First-principles data

* BaRh2Ge4S6 in Pbca, O_S, direct coordinates 0.01 0.11 0.96, Wyckoff symbol 8c: r²SCAN with HSE06 band edges (0/2-) transition level above the valence band 1.52 eV, (0/2-) transition level below the conduction band 0.54 eV
* Cu2Al2Te3Se in C2, (001) slab, terminated by Te over Al, from the bulk band edges: HSE VBM depth below vacuum 5.55 eV
* SrCu4SbP2 in P4/mmm, (100) slab, terminated by Cu2P2 over SrCu2Sb: r²SCAN work function 4.87 eV
* GdBi2O4Cl in P4/mmm, (102) surface, ending in O over O and Bi: r²SCAN surface formation energy 0.59 J m⁻²
* Sr3LaP3 in P213, (210) slab, terminated by 2 Sr over P, from the bulk band edges: r²SCAN+rVV10 CBM depth below vacuum 1.73 eV
* LiPrO2 in P21/c, (001) slab, terminated by O over LiPrO, from the bulk band edges: r²SCAN (remark: 4f levels left out) VBM depth below vacuum 5.66 eV
* LiGeBO4 in I-4, Pm_Li: HSE (remark: further charges may be stable; 4f levels left out) (2+/0) transition level above the valence band 4.49 eV, (2+/0) transition level below the conduction band 2.30 eV
* titanium dioxide in I41/amd, N interstitial migration, anatase, triply positive: HSE energy barrier for three-dimensional migration 1.75 eV
* Ta9VO25 in I-4, W on Ta's site, site 2a at 0 0 0: DD-RSH-CAM (remark: further charges may be stable) (+/0) donor level above the valence band 3.60 eV, (+/0) donor level below the conduction band 1.69 eV
* potassium orthostannate in P-1: r²SCAN cell volume per atom 20.0 A^3/atom [experimental value: volume = 19.83 Å³/atom (diffraction)]
* VCr2Ga in Ama2, (011) slab, terminated by a half-occupied layer of V over Cr2Ga: r²SCAN work function 3.95 eV
* ZrSi0.25Ge0.75O4 in I41/a, random solid solution: r²SCAN average Ge–O bond length 1.77 Å, average Si–O bond length 1.66 Å
* Zn2GeSiN4 in I-4, Si vacancy, in equilibrium with the phases into which the crystal would decompose: r²SCAN with HSE06 band edges (remark: further charges may be stable) formation energy with the Fermi level at midgap 6.96 eV
* thallium selenite in C2/m: r²SCAN+rVV10 hull distance 14 meV atom⁻¹, atomization energy per atom 3.58 eV per atom, crystal density 7.32 g/cm³, ΔEf with SOC -0.868 eV per atom
* CsLiHgS2 in Cmme, La_Hg, optimal growth conditions for forming the defect: r²SCAN+rVV10 with HSE06 band edges formation energy with the Fermi level at midgap 2.22 eV
* BaGa4O7 in Pmn21, La_Ba: HSE (+/0) donor level above the valence band 4.55 eV, (+/0) donor level below the conduction band 0.03 eV
* TaNiS5 in Cmcm: r²SCAN+rVV10 layer-to-layer distance in the crystal 6.03 Å, closest atomic contact between neighboring layers 3.62 Å
* Nb2Cr2C3 in C2/m, (100) slab, terminated by a half-occupied layer of C over Nb: r²SCAN average surface stress (fxx + fyy)/2 (positive in tension) -0.1 N/m
* Pd4S in P-421c, (101) surface, ending in half a plane of Pd over Pd: r²SCAN work function 4.64 eV
* Hf3GeO8 in P-43m, Al on Ge's site: r²SCAN with HSE06 band edges photoluminescence linewidth at room temperature for recombination of a conduction-band electron with the defect in charge state 0 0.65 eV
* Au2(SeO3)2(SeO4) in Cmc21, Cd_Au, in equilibrium with the host's decomposition products: r²SCAN+rVV10 with HSE06 band edges (remark: further charges may be stable) defect formation energy at the valence band maximum (q = 0) 2.04 eV, defect formation energy at the valence band maximum (q = -1) 3.25 eV
* delta-tungsten mononitride, Sn in dilute solid solution: r²SCAN (remark: it replaces W; with a chemical potential of 0.0 eV for the replaced atom) solution energy relative to the elemental solute 2.40 eV
* Ta2Pd3Se8 in Pbam, Va_Pd, 2a site at x = 0, y = 0, z = 0, growth conditions giving the lowest defect formation energy: r²SCAN with HSE06 band edges defect formation energy at the valence band maximum (q = +2) 0.31 eV, defect formation energy at the valence band maximum (q = +1) 0.67 eV, defect formation energy at the valence band maximum (q = 0) 1.23 eV, defect formation energy at the valence band maximum (q = -1) 1.93 eV, defect formation energy at the valence band maximum (q = -2) 3.26 eV
* barium hexafluorozirconate in Cmme, F_i, optimal growth conditions for forming the defect: r²SCAN with HSE06 band edges defect formation energy at the valence band maximum (q = +1) 0.45 eV, defect formation energy at the valence band maximum (q = 0) 1.66 eV, defect formation energy at the valence band maximum (q = -1) 4.08 eV
* 4H-silicon carbide, (Va_Si–P_C) defect complex: HSE (remark: P_C–v_Si(0) can rearrange into a lower defect; P_C–v_Si can rearrange into a lower defect; v_Si can rearrange into a lower defect) Eb (EF at the VBM, > 0 is attractive) 1.36 eV, Eb (EF at midgap, > 0 is attractive) 2.66 eV, Eb (neutral defects, > 0 is attractive) 4.50 eV
* Mg2CdZn2Te5 in I-4m2, Al on Zn's site, in the growth that favours it most: r²SCAN+rVV10 with HSE06 band edges (remark: further charges may be stable) defect formation energy at the valence band maximum (q = +1) -1.08 eV, defect formation energy at the valence band maximum (q = -1) 3.37 eV
* germanium dioxide, W interstitial migration, rutile, triply positive, unpaired electrons: 1: r²SCAN (remark: this method missed its lab check) ΔEm ([0 0 1] direction) 2.40 eV
* CdSnAsP in I212121: r²SCAN+rVV10 cell volume per atom 26.5 A^3/atom
* orthorhombic strontium zirconate in Pnma, Cr_Zr: r²SCAN with HSE06 band edges photoluminescence linewidth at room temperature for recombination of a conduction-band electron with the defect in charge state 0 0.67 eV
* Ti0.75Hf0.25P2 in Pnma, random alloy: r²SCAN formation energy per atom -0.90 eV per atom
* AlSb in F-43m: r²SCAN+rVV10 with HSE06 band edges n-type doping limit below the CBM 0.00 eV
* CdIn4P4Se in R3m, Li_Cd, optimal growth conditions for forming the defect: r²SCAN+rVV10 with HSE06 band edges defect formation energy at the valence band maximum (q = 0) 1.17 eV, defect formation energy at the valence band maximum (q = -1) 1.23 eV